{"compound": "ordered Mo0.5W0.5STe", "system": "sheet", "method": "DFT-PBE", "remark": "doubtful", "ionisation energy [eV]": 4.4}
{"compound": "BaLaAl2Ge2", "space_group": "Pmm2", "method": "DFT-PBE", "mean atomic volume [Å³ per atom]": 26}
{"compound": "HfSSe", "space_group": "P3m1", "method": "r²SCAN+D3(BJ)", "electron effective mass m* [m0]": 0.55}
{"compound": "YSc6InN8", "space_group": "Pmm2", "method": "MACE-MPA-0 (machine-learned potential)", "remark": "without LO-TO splitting", "highest optical phonon frequency at Γ [cm-1]": 599}
{"compound": "Ba2TiNbO6", "space_group": "P4/mmm", "system": "(001)-plane biaxial strain: -1%", "method": "DFT-PBE", "mean atomic volume [Å³ per atom]": 13}
{"compound": "8H-SiC", "space_group": "P6_3mc", "system": "(10-10) in-plane biaxial strain of +1.6%, no out-of-plane cell relaxation", "method": "GFN1-xTB (tight binding)", "electron effective mass m* [m0]": 0.53, "measured": "unstrained SiC (alpha, wurtzite, P63mc): electron mass = 0.6 m_e (300 K)"}
{"compound": "half-Heusler ScNiSb", "method": "DFT-PBEsol", "G_H [GPa]": 72.70, "aggregate Young's modulus Y (VRH) [GPa]": 180.1, "elastic tensor component C11 [GPa]": 217.4, "elastic tensor component C12 [GPa]": 63.81, "elastic tensor component C44 [GPa]": 70.11}
{"compound": "Cu6Hg3As4S12", "space_group": "R3", "system": "[0001] axis strained uniaxially by +3%", "method": "MACE-MPA-0+D3(BJ) (machine-learned potential)", "remark": "without LO-TO splitting", "highest optical phonon frequency at Γ [cm-1]": 356}
{"compound": "Ta3VO10", "space_group": "Pm", "method": "DFT-PBEsol", "ΔE_f [eV per atom]": -2.7}
{"compound": "InGa2AlP4", "space_group": "P-4m2", "method": "PBE+D3(BJ)", "calculated minimum direct band gap [eV]": 1.447}
{"compound": "Au2ZnSiSe4", "space_group": "I-4", "method": "DFT (r2SCAN)", "ΔE_f [eV per atom]": -0.3}
{"compound": "CoNi3Si8", "space_group": "Pm-3m", "system": "(001)-plane biaxial strain: +0.75%", "method": "DFT-PBEsol", "mass per unit volume [g/cm^3]": 4.934, "mean NN distance [Å]": 2.313, "minimum first-shell coordination distance d_min of Ni [Å]": 2.330, "longest center-to-vertex distance in the Ni coordination polyhedron [Å]": 2.332, "strain perpendicular to the (001) plane [%]": -0.782}
{"compound": "Pb3SnO", "space_group": "Pm-3m", "method": "LAK", "remark": "doubtful", "electronic density of states near the Fermi level (within about 0.2 eV) [states/eV per atom]": 0.203}
{"compound": "thortveitite-type Ca2As2O7", "space_group": "C2/m", "method": "PBE+D3(BJ)", "electron effective mass m* [m0]": 0.55}
{"compound": "trigonal Te", "space_group": "P3_121", "system": "(0001)-plane biaxial strain: -0.5%", "method": "DFT-PBE", "remark": "doubtful: the gap is so narrow that the bands may be crossed or inverted", "calculated minimum direct band gap [eV]": 0.162, "measured": "unstrained Te (P3121): band gap = 0.32 eV (300 K, direct)"}
{"compound": "Mg4CuSe5", "space_group": "I4/mmm", "system": "(001)-plane biaxial strain: +1.5%", "method": "DFT-PBEsol", "calculated energy band gap [eV]": 0.0}
{"compound": "SnO", "system": "sheet, -0.5% equibiaxial in-plane strain", "method": "DFT-PBE", "strain energy per atom [meV/atom]": 0.216, "mean normal membrane stress (tension positive) [N/m]": -0.220}
{"compound": "YHg", "space_group": "Pm-3m", "system": "(001)-plane biaxial strain: -1%", "method": "vdW-DF-cx", "calculated energy band gap [eV]": 0.0}
{"compound": "Sr3VRuO7", "space_group": "I4mm", "method": "PBE+U", "mean atomic volume [Å³ per atom]": 13}
{"compound": "LiNiZr2F11", "space_group": "C2/m", "method": "PBE+U", "maximum local spin moment [Bohr magnetons]": 1.860}
{"compound": "Cd3ZnS4", "space_group": "Cm", "system": "+1.2% uniaxial strain along [100]", "method": "PBE+D3(BJ)", "calculated minimum direct band gap [eV]": 1.232}
{"compound": "In7Sb5As2", "space_group": "R3m", "method": "PET-OMAD-S (machine-learned potential)", "elastic tensor component C44 [GPa]": 18.36}
{"compound": "trirutile-type Li2TiF6", "system": "[100] axis strained uniaxially by -1.5%", "method": "DFT-PBE", "unit-cell parameter c [Å]": 9.078, "mass per unit volume [g/cm^3]": 2.912, "mean NN distance [Å]": 1.924, "minimum first-shell coordination distance d_min of Li [Å]": 2.043, "longest center-to-vertex distance in the Li coordination polyhedron [Å]": 2.120, "mean transverse strain ε_trans [%]": 0.441, "measured": "unstrained Li2TiF6 (P42/mnm): a = 4.63, c = 8.935 Å (diffraction)"}
{"compound": "ordered Hf0.25Ti0.75Si0.5Ge0.5", "space_group": "Pm", "system": "[100] axis strained uniaxially by -3.6%", "method": "DFT (LDA)", "electronic density of states near the Fermi level (within about 0.2 eV) [states/eV per atom]": 0.297}